Computed values

r²SCAN gives a Hf2In(10-11) slab (P6_3/mmc) a work function of 4.01 eV.
PBEsol predicts that Ni3Sn-type LaAl3 (P63/mmc) has a formation energy of -0.44 eV/atom. Experimentally, it has a formation enthalpy of -176 kJ/mol (powder, direct calorimetry).
r²SCAN+U gives Sr12Fe7WO28 (P4mm) (remark: the magnetic order is undecided) a net magnetic moment of 0.62 μB/atom.
an estimate of Ce³⁺'s light (r²SCAN+U ΔSCF and a learned potential's force constants) predicts that BaLuHO2 (P3_221) has an estimated Stokes shift of Ce³⁺ of 0.65 eV and an estimated width of each of Ce³⁺'s two emission bands at 300 K of 363 meV.